We ran band alignment in G0W0 (on r2SCAN's bands) on a (0001)-oriented surface of HgAs2 [P-3m1] and found that its E_vac − E_VBM at the G0W0 level is 5.46 eV and its one-shot GW electron affinity at the most stable facet is 4.48 eV.

When Rh3Y2Ge [R-3m] is calculated with r2SCAN, the crystallographic density D_x is 8.77 g/cm³, the energy above the convex hull of competing phases is -13 meV/atom, the cohesive energy is 5.67 eV/atom and the density of states at the Fermi level is 0.53 per eV per atom.

When calcium metasilicate [P21/c] is calculated with HSE06, the calculated electronic band gap is 6.7 eV.

We ran PBEsol on a (110)-oriented surface of Ga3Zr2 [Fdd2] and found that its surface energy per unit area is 1.9 J/m^2.

When the (0001) surface of Sr2PdZn [R3m] is calculated with r2SCAN+rVV10, the surface energy per unit area is 0.4 J/m^2.

When Fe2GeO4 [Fd-3m] is calculated with r2SCAN+U, the formation energy per atom is -1.7 eV/atom.

We ran r2SCAN on helium at an interstitial site in HfYN2 [R-3m] and found that its interstitial helium binding energy is -3.10 eV, its partial atomic volume of a single added He atom is 4.5 Å^3 and its net cell magnetic moment change ΔM for one added He atom is 0.00 Bohr magnetons.

We ran r2SCAN on BiLa2N [P4/nmm] and found that its elongation of the Wulff polyhedron is 1, its Wulff shape flatness is 2.091, its percentage area of the main crystallographic form in the equilibrium habit is 49 %, its weighted surface energy of the Wulff shape is 0.53 J/m^2, its E_form (5 nm NP) is -1.360 eV/atom and its sphericity (Wulff construction) is 0.83.

When Nb on W's site in 2H-WS2 [P63/mmc] is calculated with a hydrogen-like model (on r2SCAN+rVV10's band mass) (remark: a hydrogen-like estimate), the acceptor ionization energy is 0.09 eV and the energy separation between the deepest defect level and the nearest band edge is 0.09 eV.

When Ir2RbSb2 [I4/mmm] is calculated with r2SCAN, the formation energy per atom is -0.4 eV/atom.

When the (211) surface of NiZnAl4 [I4/mcm] (no spin) is calculated with r2SCAN, the surface energy per unit area is 1.3 J/m^2.

We ran PBEsol on Ga3RuBa [Pm-3m] and found that its modulus of rigidity is 47 GPa and its elastic modulus is 119 GPa.

We ran HSE06 on Pb2K2Ge2O7 [P-3] and found that its calculated electronic band gap is 4.2 eV.

We ran HSE06 on Sr2YSbO6 [P21/c] and found that its calculated minimum direct band gap is 5.92 eV, its crystallographic density D_x is 5.73 g/cm³ and its energy above the convex hull of competing phases is -63 meV/atom.

When V7RhSr16O32 [P4/mmm] is calculated with r2SCAN+U, the formation energy per atom is -2.9 eV/atom.

We ran a hydrogen-like model (on r2SCAN's band mass) on copper at an interstitial site in tungsten(VI) oxide [P21/c] (remark: a hydrogen-like estimate) and found that its donor level below the CBM is 0.02 eV.

When NiGeSb [P21/c] is calculated with r2SCAN+rVV10, the K_0 is 111 GPa.

We ran r2SCAN on a (01-15)-oriented surface of alpha-germanium telluride and found that its surface energy per unit area is 0.2 J/m^2.

When a (10-1)-oriented surface of Co2Tb4C3 [P2/m] is calculated with r2SCAN, the surface energy per unit area is 1.4 J/m^2.

When a neutral O vacancy in Ba9Y2Si6O24 [R-3] (O-rich) is calculated with r2SCAN, the formation energy E_f is 5.8 eV.

We ran r2SCAN+U on Mo2Ba3O8 [C2] and found that its volume per atom is 17 A^3/atom.

When NbScC2 [R-3m] is calculated with r2SCAN, at 300 K with vibrations, the phonon-corrected volume V at 300 K from the r2SCAN meta-GGA is 11.89 A^3/atom.

We ran r2SCAN on the (100) surface of defect chalcopyrite HgGa2S4 [I-4] and found that its surface energy per unit area is 0.5 J/m^2.

When Ti4Ga2Ba2O13 [C2/m] is calculated with r2SCAN+U, the net magnetization is 0.0 μ_B/atom.

We ran PET-MAD, in a cluster expansion on structures that the potential relaxed and DFT didn't on stannite copper cadmium tin selenide [I-42m] (pair: Cd Cu) and found that its disordering temperature from a cluster expansion fitted to a machine-learning potential is 550 K, its temperature of complete disorder from a cluster expansion fitted to a machine-learned potential is 1940 K, its anti-site defect concentration at T = 1000 K (MLIP-trained CE) is 50.5 % and its energy of ordering from the cluster expansion of a machine-learned force field is 14 meV/atom.

When boron at an interstitial site in MoTaC [C2/m] is calculated with r2SCAN, the interstitial boron binding energy is -0.47 eV, the partial atomic volume of a single added B atom is 5.5 Å^3 and the net cell magnetic moment change ΔM for one added B atom is 0.00 Bohr magnetons.

We ran r2SCAN+U+rVV10 on CrCl2F [Immm] and found that its net magnetization is 0.0 μ_B/atom.

We ran r2SCAN+rVV10 on Bi2Hg [P-3m1] and found that its volume per atom is 32 A^3/atom.

We ran r2SCAN on a (212)-oriented surface of SnZn8Cu16Ge7S32 [P-42m] (remark: may be polar) and found that its surface energy per unit area is 0.6 J/m^2.

We ran r2SCAN on VBaKO4 [Pnma] and found that its formation energy per atom is -2.9 eV/atom.

We ran rev-vdW-DF2 on moncheite (platinum ditelluride) and found that its volume per atom is 25 A^3/atom. Experiment gives it a volume of 24.43 Å³/atom (diffraction).

We ran HSE06 on La2SrTe4 [I-42d] and found that its calculated minimum direct band gap is 1.92 eV and its calculated fundamental gap including spin–orbit effects is 1.61 eV.